Within vdW-DF3-opt2, Zn<sub>6</sub>CdPd<sub>2</sub> (space group P-62m) is found to have a V/N of 15.1 Å^3/atom.
Within r2SCAN+D3(BJ), Al<sub>4</sub>Hg<sub>3</sub>InZn<sub>4</sub> (space group I4mm) is found to have a V/N of 18.4 Å^3/atom.
Within rVV10, GaBiSb<sub>2</sub>S<sub>6</sub> (space group R3m) is found to have a V/N of 24.1 Å^3/atom.
Mo<sub>2</sub>Ti<sub>3</sub> (space group R-3m) was studied in DFT (r2SCAN), where its V/N equals 16.2 Å^3/atom.
RuZrSe (space group F-43m) was studied in AM05, where its V/N equals 18.3 Å^3/atom.
Hf2N2S (space group Immm) was studied in DFT (r2SCAN), where its V/N equals 16.4 Å^3/atom.
Within hybrid DFT (HSE06), Mg<sub>2</sub>CdOTe<sub>2</sub> (space group C222) is found to have a V/N of 22.7 Å^3/atom.
Within SCAN+rVV10, NiGe (space group Pmmn) is found to have a V/N of 12.6 Å^3/atom. When NiGe (Pnma) is measured, the volume is 13.40 Å³/atom (diffraction).
Within DFT-PBEsol, VNbBr<sub>6</sub> (space group I4/mmm) is found to have a V/N of 32.8 Å^3/atom.
Ag3Sb (space group Pmmn) (+2.25% biaxial strain in the (010) plane) was studied in vdW-DF-cx, where its V/N equals 19.6 Å^3/atom. Experiment gives unstrained Ag3Sb (Pmmn) a volume of 19.03 Å³/atom (diffraction).
Within SCAN+rVV10, PbCsO<sub>6</sub>I (space group P312) is found to have a V/N of 19.0 Å^3/atom.
Within DFT-PBEsol, BiYOS<sub>2</sub> (space group Ima2) is found to have a V/N of 20.0 Å^3/atom.
Ru<sub>2</sub>La<sub>2</sub>SiGe (space group Imma) was studied in r2SCAN+SOC, where its V/N equals 21.9 Å^3/atom.
Ga<sub>2</sub>AuMgBa (space group Imm2) was studied in DFT (LDA), where its V/N equals 22.4 Å^3/atom.
BeSrPH (space group P3m1) was studied in DFT (r2SCAN), where its V/N equals 15.3 Å^3/atom.
Within optB86b-vdW, Zn<sub>3</sub>Pd (space group I4/mmm) is found to have a V/N of 14.1 Å^3/atom.